Benchmark for C7H11NO5 (P-1)

### Volume
| source | value | notes |
|---|---|---|
| rVV10 | 8.699 Å³/atom | calculated |
| r2SCAN+rVV10 | 8.48 Å³/atom | calculated |
| HSE06+D3(BJ) | 8.823 Å³/atom | calculated |
| SevenNet-l3i5+D3(BJ) (machine-learned potential) | 8.466 Å³/atom | calculated |
| r2SCAN+D3(BJ) | 8.571 Å³/atom | calculated |
| measured | 9.05 Å³/atom | 295 K, diffraction |